Calculated properties

GGA-PBEsol gives CaCl2-type CaBr2 (space group Pnnm) (+1% uniaxial strain along [010], other dimensions held) (remark: without LO-TO splitting) a highest Γ-point phonon frequency of 209 1/cm.

GGA-PBE predicts that ZnSnN2 (space group R-3m) (remark: without LO-TO splitting) has a highest Γ-point phonon frequency of 528 1/cm.

PET-OMAD-S+D3(BJ) (machine-learned potential) predicts that anti-litharge CuI (under uniaxial strain of +2% in the [110] direction, other dimensions fixed) (remark: without LO-TO splitting) has a highest Γ-point phonon frequency of 172 1/cm. Measurements on unstrained CuI (F-43m) find a highest zone-centre phonon of 133 cm⁻¹ (single crystal, 80 K, Raman).

LDA predicts that a 2D form of Bi1 Sb1 Se2 Te1 (biaxially strained in plane by +2.25%) (remark: without LO-TO splitting) has a highest Γ-point phonon frequency of 181 1/cm.